DFT (PBE) run on TaFeS₄ (P6̄m2, No. 187), (0001) biaxial strain, ε = +3% finished: magnetic moment per atom = 0.25 μ_B/atom
HSE06 hybrid DFT run on CeTl₃F₆ (Fm3̄m, No. 225), at 1.5 gigapascals finished: magnetic moment per atom = 0.10 μ_B/atom
DFT (PBEsol) run on Co₂Mo (Fd3̄m, No. 227), (001) biaxial strain, ε = +1.2% finished: magnetic moment per atom = 0.47 μ_B/atom
WC run on VInO₃ (R3c, No. 161), -3.6% [0001] uniaxial strain finished: magnetic moment per atom = 0.39 μ_B/atom
DFT (PBEsol) run on Co₃RuSi₄ (R3, No. 146) finished: magnetic moment per atom = 0.10 μ_B/atom
r2SCAN meta-GGA run on MnCaO₂ (I4₁/amd, No. 141) finished: magnetic moment per atom = 0.00 μ_B/atom
optB88-vdW run on PdFe₇ (Cmmm, No. 65) finished: magnetic moment per atom = 2.14 μ_B/atom
DFT (PBE) run on Al₂CoFeAs₂ (R3̄m, No. 166), (112̄0) biaxial strain, ε = -1% finished: magnetic moment per atom = 0.05 μ_B/atom
DFT (PBE) run on MnPdCo2 (P4mm), +1.5% uniaxial strain along [001], other dimensions held finished: magnetic moment per atom = 1.76 μ_B/atom
r2SCAN meta-GGA run on Mn₂CaSb₂ (P3̄m1, No. 164), (0001) biaxial strain, ε = -1.6% finished: magnetic moment per atom = 0.00 μ_B/atom
r2SCAN0 run on MnNiCl2Br2 (C2/m) finished: magnetic moment per atom = 1.17 μ_B/atom
r2SCAN meta-GGA run on FeMn₂Sc₃O₉ (P1̄, No. 2) finished: magnetic moment per atom = 0.53 μ_B/atom
PBE+U run on NiLa₅Sb₃O₁₆ (P1̄, No. 2) finished: magnetic moment per atom = 0.08 μ_B/atom
DFT (PBE) run on MoBaP₂O₈ (C2/m, No. 12) finished: magnetic moment per atom = 0.17 μ_B/atom
vdW-DF-cx run on spinel Cr₂CdS₄, FM finished: magnetic moment per atom = 0.86 μ_B/atom [lab value: Cr2CdS4 (Fd-3m): net moment 0.857 μB/atom (at 2 K, by SQUID magnetometry, on a single crystal)]
PBE+D3(BJ) run on VWS₄ (P6̄m2, No. 187) finished: magnetic moment per atom = 0.13 μ_B/atom
rev-vdW-DF2 run on NiAg (P4/mmm) finished: magnetic moment per atom = 0.14 μ_B/atom
HSE03 run on CoCl₂, 2D form, +1.5% uniaxial strain along the shortest lattice vector finished: magnetic moment per atom = 1.00 μ_B/atom
DFT (PBE) run on VAuC₂O₆ (R3̄, No. 148) finished: magnetic moment per atom = 0.20 μ_B/atom
DFT (PBE) run on CoCuCs₂F₆ (Fm3̄m, No. 225) finished: magnetic moment per atom = 0.28 μ_B/atom
PBE+D3(BJ) run on ReTiS₃Se (P3m1, No. 156), (0001) biaxial strain, ε = -3% finished: magnetic moment per atom = 0.03 μ_B/atom
AM05 run on CoNiCu (I4mm) finished: magnetic moment per atom = 0.72 μ_B/atom
r2SCAN+rVV10 run on Mn₂CaPAs (P3m1, No. 156), at 2 gigapascals finished: magnetic moment per atom = 0.00 μ_B/atom
r2SCAN meta-GGA run on Na2CaNiF7 (Ima2) finished: magnetic moment per atom = 0.09 μ_B/atom
DFT (PBEsol) run on Co2Cu (P4/mmm), on the lattice of Ga2Cu finished: magnetic moment per atom = 1.30 μ_B/atom
RPBE run on Y2MnCoPb2 (P-4m2) finished: magnetic moment per atom = 0.78 μ_B/atom
DFT (PBE) run on CrNb₂WN₄ (P3̄m1, No. 164) (remark: not the ground state) finished: magnetic moment per atom = 0.14 μ_B/atom
DFT (PBE) run on HfTi₂CrN₄ (Pmmm, No. 47), (001) biaxial strain, ε = +1% finished: magnetic moment per atom = 0.22 μ_B/atom
DFT (PBEsol) run on LiMg2Mn3O8 (R3m), -1.2% biaxial strain in the (0001) plane finished: magnetic moment per atom = 0.57 μ_B/atom
DFT (PBEsol) run on C15 Fe₂Hf (Fd3̄m, No. 227), in the unit cell of LuFe₂ finished: magnetic moment per atom = 1.08 μ_B/atom [lab value: unstrained Fe2Hf (Fd-3m): net moment 1.12 μB/atom (at 4.2 K)]
revTPSS run on SnFe₃ (Pm3̄m, No. 221) finished: magnetic moment per atom = 1.76 μ_B/atom [lab value: SnFe3 (P63/mmc): saturation moment per atom 1.7 μB (single crystal, 2 K, SQUID magnetometry)]
DFT (PBE) run on CaCuV4O12 (P-1), +0.75% biaxial strain in the (001) plane finished: magnetic moment per atom = 0.06 μ_B/atom